According to HSE06, as a correction to r²SCAN+rVV10, an AlGa₂InO₆(010) slab in #33 has an IP_HSE06 of 9.00 eV and a HSE06 electron affinity of 4.74 eV. According to DFT (r2SCAN), PdCaO₂ in #123 has a volume per atom of 12.7 A^3/atom. At the hybrid DFT (HSE06) level, Al₄Mg₅Na₂P₈ in #1 shows a calculated smallest valence-to-conduction band separation at the same k-point of 2.48 eV. According to DFT (r2SCAN), L12 Co₃Nb has a maximum local magnetic moment of 0.85 Bohr magnetons, a saturation magnetization of 0.44 T, a magnitude of the spin polarisation of the Fermi-level density of states of 91 % and an energy by which FM order is favored over the best competing order of 24.2 meV per magnetic atom. Experimentally, Co3Nb (C15, Fd-3m) has a saturation moment per atom of 0.128 μB. According to r²SCAN+U+rVV10, Cu₃CsO₂ in #166 has a volume per atom of 18.3 A^3/atom. Experimentally, Cu3CsO2 (P-3m1) has a volume of 21.65 Å³/atom (diffraction). At the r²SCAN+rVV10 level, a Pt₅NbSi(112) slab in #123 shows a WF of 5.30 eV. According to DFT (r2SCAN), KY2AuO5 in P4/mbm has a calculated band gap of 1.84 eV. At the DFT (r2SCAN) level, a Sc₂CuLiSe₄(101̄) slab in #11 shows a surface energy per unit area of 0.38 J m⁻².